First-principles data

TmYO2(O2) (Cm, monoclinic); r²SCAN (remark: 4f moments left out); magnetization M: 0.0 Bohr magnetons per atom
2H-MoSe2 (P63/mmc), temperature: 300; r2SCAN+D4; c-axis κ_lat at room temperature from first-principles Boltzmann transport (r²SCAN): 2.24 W/m-K [experiment: thermal conductivity = 2.5 W/(m K) (along c, 295 K, time-domain thermoreflectance)]
Mg3Zr4N7 (C2/m, monoclinic); r2SCAN+rVV10; magnetization M: 0.0 Bohr magnetons per atom
LaCoO3 (C2/c, monoclinic); r2SCAN+U; crystallographic density D_x: 6.88 g cm⁻³; decomposition energy ΔE_d (compound minus competing phases): 7 meV atom⁻¹ [experiment: LaCoO3 (R-3c): density = 7280 kg/m³, or 7.28 g/cm³ (298 K, from lattice constants)]
BaHf2N3 (P-3m1, trigonal); r²SCAN; volume per atom: 14 Å^3/atom
KBaFeWO5F (Imm2, orthorhombic); r2SCAN+U; calculated smallest direct gap: 2.19 eV
ScCoB4 (Cmmm); r²SCAN; decomposition energy ΔE_d (compound minus competing phases): -38 meV atom⁻¹; N(E_F): 0.26 per eV per atom
IrPS (Pmn21), temperature: 300; Boltzmann equation in r2SCAN; κ_l,avg at room temperature (r²SCAN): 52.9 W/m-K; worst-direction phonon thermal conductivity k_ph at room temperature (Boltzmann transport, r2SCAN): 42.11 W/m-K; ratio of κ_L in the most conductive direction to that in the least conductive at room temperature (Boltzmann transport, r²SCAN): 1.69; average frequency-normalised phonon linewidth at room temperature (Boltzmann transport, r2SCAN): 0.25 %; fraction of the phonon thermal conductivity carried by interband tunneling at room temperature (r2SCAN BTE): 0.06 %
BiScAlTe3 (R-3m, rhombohedral); r2SCAN+D4; ΔE_f: -0.8 eV/atom
Fe13Si3 (Pm-3m, cubic); r²SCAN; crystallographic density D_x: 7.43 g cm⁻³; decomposition energy ΔE_d (compound minus competing phases): 17 meV atom⁻¹; atomisation energy per atom: 4.82 eV/atom; N(E_F): 0.72 per eV per atom
PtGaO2 (P6_3/mmc, hexagonal); r²SCAN; magnetization M: 0.0 Bohr magnetons per atom
Ca2Pt3O8 (R-3m); r²SCAN; volume per atom: 13 Å^3/atom [experiment: volume = 13.13 Å³/atom (diffraction)]